First-principles data

Al1 Be1 Cu1 Mg1 S4 in P2_1 / DFT (r2SCAN) / atomic volume: 18.3 Å³ per atom
Hg6Si2O7 in C2/m / DFT (r2SCAN) / atomic volume: 18.2 Å³ per atom [measured: volume = 16.74 Å³/atom (diffraction)]
Cu1 Li1 O2 in R-3m / DFT (r2SCAN) / atomic volume: 8.6 Å³ per atom
C1 Si1 in I4cm / hybrid DFT (HSE06) / atomic volume: 11.5 Å³ per atom [measured: C1 Si1 (R3m): volume = 10.33 Å³/atom (diffraction)]
ZnAl2S4 in Fd-3m / HSEsol / atomic volume: 17.6 Å³ per atom [measured: volume = 17.88 Å³/atom (diffraction)]
Ca7Cu16CoO32 in P1 / r2SCAN+U / atomic volume: 10.8 Å³ per atom
O2 Y3 in P-3m1 / DFT (r2SCAN) / atomic volume: 23.0 Å³ per atom
Au2 In1 O4 Sc1 in R-3m / r2SCAN+rVV10 / atomic volume: 14.1 Å³ per atom
double perovskite Ba2ScTaO6 in Fm-3m / DFT (r2SCAN) / atomic volume: 14.0 Å³ per atom
Ac1 F5 Na2 in Cmcm / PBE0 / atomic volume: 15.5 Å³ per atom
Hf1 Mg1 Na2 Te4 in P2/m / DFT (r2SCAN) / atomic volume: 28.9 Å³ per atom
Hf4 N4 Sn3 Zr2 in P3m1 / DFT (r2SCAN) / atomic volume: 16.0 Å³ per atom
MgAl2SiN4 in Pc / DFT (r2SCAN) / atomic volume: 10.5 Å³ per atom
Mg7 O15 Ta6 in Pm-3n / DFT (r2SCAN) / atomic volume: 11.0 Å³ per atom
Sb3 Se6 Y1 in P2_1/m / r2SCAN+rVV10 / atomic volume: 27.8 Å³ per atom
Bi1 Co1 Ti1 in F-43m / DFT (r2SCAN) / atomic volume: 17.9 Å³ per atom
As2 Sr1 Zn2 in P-3m1 / DFT (r2SCAN) / atomic volume: 22.4 Å³ per atom
Cu16 O24 Pb1 Sr7 in Pmmm / r2SCAN+U / atomic volume: 13.3 Å³ per atom
Ba4 Hf1 O12 Sc1 Ta2 in R-3m / DFT (r2SCAN) / atomic volume: 14.1 Å³ per atom
Bi1 Cs1 Li2 in R-3m / r2SCAN+rVV10 / atomic volume: 33.5 Å³ per atom
In2Te5 in I4/m / r2SCAN+rVV10 / atomic volume: 34.5 Å³ per atom [measured: In2Te5 (C2/c): volume = 35.19 Å³/atom (diffraction)]
Sn1 Sr1 Te2 in R-3m / DFT (r2SCAN) / atomic volume: 35.5 Å³ per atom
Ba2 F7 Tl1 in P2_12_12_1 / DFT (r2SCAN) / atomic volume: 16.4 Å³ per atom
Bi31 Gd1 O16 S1 Se31 in P4mm / r2SCAN+rVV10 / atomic volume: 23.8 Å³ per atom